Zr$_{3}$Ti$_{3}$CuSe$_{2}$ in P$\bar{6}$2m / rev-vdW-DF2 / volume 17.4 Å^3/atom
3C-SiC in F-43m, +1.5% biaxial strain in the (110) plane / Tersoff (force field) / volume 10.0 Å^3/atom [experimental value: unstrained SiC (F-43m): volume = 10.35 Å³/atom (diffraction)]
ScIr$_{2}$AuB$_{2}$ in Cmmm / r²SCAN+D3(BJ)-ATM / volume 13.5 Å^3/atom
InGaAsSb in P4mm, (001) plane strained biaxially by +0.75% / DFT-LDA / volume 24.9 Å^3/atom
ordered Ge$_{0.75}$Si$_{0.25}$ in P$\bar{4}$m2, uniaxial strain ε = +1.5% along [001] / GFN1-xTB (tight binding) / volume 23.8 Å^3/atom
CoCu in P6$_{3}$/mmc / HSE / volume 11.8 Å^3/atom
Ag2ZnSnTe4 in I-42m / GGA-PBEsol / volume 31.2 Å^3/atom
δ-GaSe in P6$_{3}$mc, uniaxial strain ε = +1% along [11$\bar{2}$0] / rVV10 / volume 25.8 Å^3/atom [experimental value: unstrained GaSe (P63mc): volume = 24.41 Å³/atom (diffraction)]
VCr$_{2}$ in Fd$\bar{3}$m / HSE / volume 12.1 Å^3/atom
NiCuIn4 in P4/mmm, at 6 GPa / r²SCAN+SOC / volume 18.8 Å^3/atom
MoP$_{2}$ in Fd$\bar{3}$m / rev-vdW-DF2 / volume 47.1 Å^3/atom
KTl$_{2}$InF$_{4}$ in Pm / DFT-LDA / volume 18.9 Å^3/atom
Pr$_{2}$Mn$_{4}$Si$_{3}$Ge in Amm2 / MACE-MPA-0 (machine-learned potential) / volume 17.3 Å^3/atom
B1 InN, uniaxial strain ε = -3% along [110] / PBEsol+D3 / volume 12.1 Å^3/atom [experimental value: unstrained InN (P63mc): volume = 15.39 Å³/atom (diffraction)]
LiSc$_{2}$AuO$_{2}$Te$_{2}$ in P$\bar{4}$m2 / r²SCAN / volume 17.9 Å^3/atom
L10 VPt / vdW-DF3-opt1 / volume 13.9 Å^3/atom [experimental value: volume = 14.08 Å³/atom (diffraction)]
Hf2NbC3 in P-3m1, +1.6% uniaxial strain along [0001] / GGA-PBEsol / volume 11.9 Å^3/atom
SrSnP$_{2}$O$_{8}$ in P$\bar{3}$ / SevenNet-l3i5 (machine-learned potential) / volume 13.4 Å^3/atom [experimental value: SrSnP2O8 (C2/c): volume = 13.23 Å³/atom (293 K, diffraction)]
SrZnGeS$_{4}$ in I$\bar{4}$ / DFT-LDA / volume 22.3 Å^3/atom
R-Nb$_{2}$O$_{5}$ in C2/m, uniaxial strain ε = -2% along [001] / PET-OMat-S (machine-learned potential) / volume 14.5 Å^3/atom [experimental value: unstrained Nb2O5 (C2/m): volume = 14.64 Å³/atom (diffraction)]
LaLuV$_{2}$O$_{8}$ in I$\bar{4}$m2, (001) plane strained biaxially by -0.5% / r²SCAN / volume 13.9 Å^3/atom
ZnPtSn in F$\bar{4}$3m / r²SCAN / volume 19.5 Å^3/atom
In$_{2}$S$_{2}$Se in I4$_{1}$md / PET-MAD-S 1.6 (machine-learned potential) / volume 31.0 Å^3/atom
MoPt in P$\bar{6}$m2 / optPBE-vdW / volume 15.7 Å^3/atom